Compound	Symmetry	Case	Method	Result	observed
PtNi3Pb2Si2	Pm	-	PBE	average Pb-site bond length (8 nearest neighbors) 2.940 Å	-
ReRu3	P63/mmc, #194	+2.25% biaxial strain in the (10-10) plane, other dimensions held	PBEsol	density of states N(E) averaged over approximately EF ± 0.2 eV 0.755 states/eV per atom; E_strained − E_unstrained 35.51 meV per atom; average in-plane stress (tensile positive) 17.79 GPa	-
ordered YTa0.5Nb0.5O4	C222, #21	at 3 GPa	PBE	a-axis lattice constant 5.662 Å; lattice parameter b 11.00 Å; unit cell dimension c 5.661 Å; ρ 5.461 g cm⁻³; average distance from each atom to its closest neighbor 2.016 Å; min. O–1NN distance 1.964 Å	-
Li3BiS3	R3c, #161	at 10 GPa	MACE-MPA-0 (machine-learned potential)	volume per atom 16 A^3/atom	-
W2SeS3	-	sheet	LDA	heat of formation -0.9 eV atom⁻¹	-
Ba2BiSbO6	R-3, #148	+1.6% biaxial strain in the (10-10) plane	MACE-MPA-0 (machine-learned potential)	volume per atom 17 A^3/atom	unstrained Ba2BiSbO6 (R-3): volume 15.66 Å³/atom (diffraction)
ordered NaPbCl1.5I1.5	P-4m2, #115	at 0.5 GPa	PBE	hole effective mass mh* harmonically averaged over directions 0.614 m0	-
stishovite-type BeF2	-	-	GW (G₀W₀@PBE)	calculated VBM–CBM gap 13.2 eV	-
ordered Ba0.5Ca0.5SnO3	P4/mmm, #123	-	PBE	electron effective mass 0.18 m0	-
Bi2Te3	-	sheet, +0.5% biaxial strain in its plane	PBE	E_strained − E_unstrained 0.326 meV per atom; mean in-plane stress (σxx + σyy)/2 (negative in compression) 0.331 N/m	-
CuAu-ordered GaAlAs2	P-4m2	+3% uniaxial strain along [100]	HSE06@PBE	calculated lowest direct band-gap energy E_dir 1.668 eV	-
Sm2YCdZn4	R-3m, #166	-	PET-OMat-S (machine-learned potential)	volume per atom 22 A^3/atom	-
ordered PbZr0.5Ti0.5O3	Pmm2, #25	+0.5% biaxial strain in the (001) plane	r2SCAN	calculated VBM–CBM gap 2.7 eV	-
BiFeO3	Pm-3m	-	PBE	net magnetic moment μ 0.5 Bohr magnetons per atom	BiFeO3 (perovskite): saturation moment per atom 0.01 μB (in a saturating field, 5 K, weak ferromagnetism of canted antiferromagnet, epitaxial film, SQUID magnetometry)
Y2InGaO6	R3	at 16 GPa	r2SCAN	calculated VBM–CBM gap 3.8 eV	-
MnFe3Ni4	P2/m, #10	-	AM05	density of states N(E) averaged over approximately EF ± 0.2 eV 0.963 states/eV per atom; spin polarization P close to the Fermi level 15.85 %; maximum site-projected spin moment 2.464 Bohr magnetons	-